First-principles data

Task: estimate the GW (G₀W₀@HSE06) result for CuNbS3 [R-3].
Answer: calculated band-gap energy 0.61 eV

Task: estimate the PBEsol+DMFT result for NiP6Sr [C2/m].
Answer: calculated band-gap energy 0.00 eV

Task: estimate the SCAN+rVV10 result for Ga2Hg2S3Se [R3m].
Answer: calculated band-gap energy 0.00 eV

Q: What does LC-ωPBE give for CaMoS4 [I41/a]?
A: The calculated band-gap energy is 5.97 eV.

Q: What does HSE give for Au2CCoMg [P4/mmm] (in the MgRh2CoC lattice)?
A: The calculated band-gap energy is 0.00 eV.

Q: What does PBEsol+DMFT give for InNi2Pd [P4/mmm] ((001) plane strained biaxially by +2%)?
A: The calculated band-gap energy is 0.00 eV.

Q: What does HSE give for Au4HfHg [C2/m]?
A: The calculated band-gap energy is 0.00 eV.

Q: What does r²SCAN give for Ca2MgO3 [P-3m1]?
A: The calculated band-gap energy is 4.56 eV.

Task: estimate the HSE result for AlGaN5ScY2 [Cm].
Answer: calculated band-gap energy 3.19 eV

Task: estimate the r²SCAN result for Cd3MgSSe3 [P3m1] ((0001) plane strained biaxially by -4.5%).
Answer: calculated band-gap energy 1.33 eV

Task: estimate the SCAN0 result for FHOZn [Pmn21].
Answer: calculated band-gap energy 5.80 eV
Measurements on FHOZn (Pna21) find an optical gap of 3.6 eV (298 K, direct transition assumed in Tauc analysis, UV-Vis Tauc plot).

Q: What does AM05 give for MnNi3 [P63/mmc]?
A: The calculated band-gap energy is 0.00 eV.
Measurements on MnNi3 (ordered fcc, Pm-3m) find a band gap of 0 eV (metallic, no gap).

Q: What does BEEF-vdW give for CeP5 [P21/m]?
A: The calculated band-gap energy is 0.00 eV.

Q: What does MS0 give for AgBa2In7 [P-4m2]?
A: The calculated band-gap energy is 0.00 eV.

Task: estimate the TASK result for chalcopyrite zinc silicon phosphide.
Answer: calculated band-gap energy 2.00 eV
Experimentally, it has a band gap of 2.1 eV (chalcopyrite, earlier experiments on single crystals).

Task: estimate the WC result for LaScP2 [R-3m] (on the lattice of LaYP2).
Answer: calculated band-gap energy 0.00 eV